DFT results

crystal & symmetry & case & experimental value & theory & result \\
\hline
rhombohedral As1 Ga3 In2 P4 & R3m & - & - & r²SCAN & heat of formation -0.41 eV per atom \\
IrCu3 & Pmm2 & - & - & AM05 & heat of formation 0.12 eV per atom \\
tetragonal palladium telluride (Pd8Te) & I4/mmm & under uniaxial strain of +2% in the [001] direction & - & GGA-PBEsol & mean atomic volume 15.2 Å³ per atom \\
orthorhombic C1 Ge4 Si1 Sn2 & Fmm2 & under uniaxial strain of +0.8% in the [001] direction & - & GFN1-xTB (tight binding) & E_strain 0.281 meV atom⁻¹; axial stress under uniaxial loading (tensile positive) 0.498 GPa \\
Li2GeMoN4 & I-4 & +2% biaxial strain in the (001) plane, other dimensions held & - & r²SCAN & wavenumber of the lowest-lying optical phonon at the Brillouin zone centre (negative if imaginary) 243.5 cm-1 \\
tetragonal intermetallic TaAl3 & P4/mmm & - & TaAl3 (I4/mmm): volume 15.75 Å³/atom (293 K, diffraction) & GGA-PBEsol & mean atomic volume 16.4 Å³ per atom \\
tetragonal intermetallic Ni3Sn & I4/mmm & - & - & r²SCAN & unit cell dimension a 3.765 Å; c lattice constant 7.089 Å; density 9.742 g/cc; avg. NN distance r_NN 2.586 Å; mean interatomic distance between tin and its 12 nearest neighbouring atoms 2.611 Å \\
monoclinic copper cobalt chromium oxide (Cu2CoCrO4) & C2/m & ε_biax = -2.4% in the (001) plane & - & r²SCAN & net spin moment 0.00 μ_B/atom \\
tetragonal intermetallic Ta4Au & I4/m & ε_biax = -1% in the (110) plane & - & PET-OMAD-S (machine-learned potential) & mean atomic volume 17.3 Å³ per atom \\
tetragonal titanium niobium oxide (TiNbO4) & I-4m2 & - & - & r²SCAN & wavenumber of the lowest-lying optical phonon at the Brillouin zone centre (negative if imaginary) 89.84 cm-1 \\
tetragonal intermetallic Rh4IrAl5 & P4/mmm & - & - & HSE & calculated energy band gap 0.00 eV \\
trigonal O6 Pb1 Sr1 Te1 & P312 & - & - & r²SCAN & wavenumber of the lowest-lying optical phonon at the Brillouin zone centre (negative if imaginary) 88.39 cm-1; mean electronic dielectric constant ε_∞ 3.627; zero-frequency electronic refractive index (directional average) 1.905; extraordinary minus ordinary refractive index -0.266 \\